Computed values

At the PBEsol level, the (010) surface of Hf2O [Pnnm] (8.5 Å film) shows an average DOS within approximately ±0.2 eV of the Fermi level of 0.949 states/eV per atom.

According to PBEsol, Sr4PSbCl2 [No. 10] (remark: doubtful) has a me* of 0.37 m₀.

At the PBEsol level, the (11-20) surface plane of AgCl [No. 160] (film thickness 6.3 Å) shows a calculated band gap Eg of 1.96 eV. When bulk AgCl (Fm-3m) is measured, the band gap is 3.0 eV.

At the rev-vdW-DF2 level, an ultrathin sheet of Hf2ZrTiSe8 [No. 3] (1-layer slab) shows a ΔHf of -1.21 eV/atom.

At the PBEsol level, chlorine replacing oxygen (Cl_O) (4-fold site) in Na4MoN2O2 [No. 2] (1 of 8 replaced) shows a net spin magnetisation per cell of 1 μB.

At the r²SCAN level, chlorine replacing sulfur (Cl_S) (next to 2 Mo and 1 W) in a sheet of WMoS2Se2 (1 of 12 replaced) (remark: doubtful) shows a substitution energy E_sub of 1.17 eV.

According to PET-OMAD-S (machine-learned potential), the (100) surface plane of LaIr2GeSi [No. 107] (film thickness 4.1 Å) has an E_surf of 1.69 J m-2.

According to r²SCAN, the (111) surface of Hf6Al2N [Fm-3m] (20.1 Å film) has an E_surf of 1.98 J m-2.

At the r²SCAN level, the (010) surface plane of orthorhombic WP (film thickness 4.8 Å) shows an average DOS within approximately ±0.2 eV of the Fermi level of 0.477 states/eV per atom.

At the HSE06 level, the (110) surface of BaSr4Zn [P4/mmm] (8.5 Å film) shows a calculated band gap Eg of 0.00 eV.

At the HSE06 level, the (100) surface of WCoNi2 [I4/mmm] (5.2 Å film) (remark: doubtful: it includes the strain energy of another functional's geometry) shows an E_surf of 2.07 J m-2.

At the HISS level, PdTe2 [No. 62] shows an average DOS within approximately ±0.4 eV of the Fermi level of 0.334 states/eV per atom.